DFT results

At the HSE06 level, B2 Ca1 S4 in I4/m, #87 shows a volume per atom of 18.9 Å3/atom. According to vdW-DF3-opt1, Pd7AuIn4 in P-6m2 has a volume per atom of 16.8 Å3/atom. At the PET-OMAD-S (machine-learned potential) level, Cs1 In1 Te2 in Ama2, #40 shows a volume per atom of 48.1 Å3/atom. Measurements on Cs1 In1 Te2 (C2/c) find a volume of 42.56 Å³/atom (293 K, diffraction). At the PBEsol level, SrAu2GeTe4 in I222 shows a volume per atom of 29.9 Å3/atom. At the optB86b-vdW level, NiAs-type TiTe shows a volume per atom of 21.0 Å3/atom. Measurements on TiTe (P63/mmc) find a volume of 20.34 Å³/atom (diffraction). According to r2SCAN, As1 Ca1 P1 in Pna2₁, #33 has a volume per atom of 28.8 Å3/atom. At the HSE06 level, W2MoCo3 in Pmm2 (-2.4% biaxial strain in the (010) plane) shows a volume per atom of 12.6 Å3/atom. According to SevenNet-l3i5 (machine-learned potential), Nb3Co2NiSi3 in P3m1 (+2% uniaxial strain along [0001]) has a volume per atom of 15.3 Å3/atom. At the PET-OMat-S (machine-learned potential) level, Ca1 Hg3 S1 Te3 in Amm2, #38 shows a volume per atom of 36.4 Å3/atom. At the PBEsol+D3(BJ) level, In1 Pu2 Rh2 in P4/mbm, #127 shows a volume per atom of 19.1 Å3/atom. According to r2SCAN, Ge6 Se5 Te1 in C2/m, #12 (+0.5% uniaxial strain parallel to [010]) has a volume per atom of 23.7 Å3/atom. At the r2SCAN+D3(BJ) level, Pt3 S3 Se5 Sn1 in Pm, #6 ((001) in-plane biaxial strain of +1%) shows a volume per atom of 21.7 Å3/atom.